Calculated properties

SnGeSeTe (R3m), +0.5% (11-20) biaxial strain
functional: PBE0@PBE
calculated VBM–CBM gap: 1.08 eV

BiGaO3 (C2/m), +1.6% uniaxial strain parallel to [001]
functional: PBE
average volume per atom: 13.9 Å³ per atom

HfZrCl8 (P2), +2% biaxial strain in the (100) plane
functional: MACE-MPA-0+D3(BJ) (machine-learned potential)
average volume per atom: 29.0 Å³ per atom

NbMoSe3Te (P3m1), -1% (0001) biaxial strain
functional: r2SCAN+D3(BJ)
average volume per atom: 22.1 Å³ per atom

GeSiC2 (Amm2)
functional: rev-vdW-DF2
mass per unit volume: 3.539 g/cm^3
average nearest-neighbor distance: 1.812 Å
lattice parameter along the a axis: 6.741 Å
lattice constant b: 6.332 Å
c lattice constant: 10.97 Å

TiWO5 (Pmc21), shear strain of +2.25% between the [001] and [010] directions
functional: TPSS
remark: doubtful: the cell may not be fully relaxed
conduction-band effective mass: 1.02 m_0

AlBNSb (R3m)
functional: LDA
remark: doubtful: it includes the strain energy of another functional's geometry
E_f: -0.05 eV/atom

CdSnGe2O7 (C2)
functional: r2SCAN
average volume per atom: 13.0 Å³ per atom

GeBiSb3Te7 (P3m1)
functional: LDA
E_f: -0.14 eV/atom

InGaO3 (I4/mcm), pressurized to 9 GPa
functional: PET-MAD-S 1.6 (machine-learned potential)
average volume per atom: 10.3 Å³ per atom
experiment: InGaO3 (P63/mmc) at ambient pressure: volume = 11.42 Å³/atom (diffraction)

AgGeF6 (P-1)
functional: PBEsol
E_f: -1.91 eV/atom

Al3PAs2 (P3m1), fixed Ga3PAs2 cell
functional: GFN1-xTB (tight binding)
isotropic shear modulus μ (Hill approximation): 27.59 GPa
isotropic Young's modulus in the Voigt–Reuss–Hill (VRH) scheme: 68.02 GPa
elastic stiffness constant C11: 84.54 GPa
elastic stiffness constant C12: 25.28 GPa
elastic stiffness constant C13: 18.58 GPa
elastic stiffness constant C33: 88.21 GPa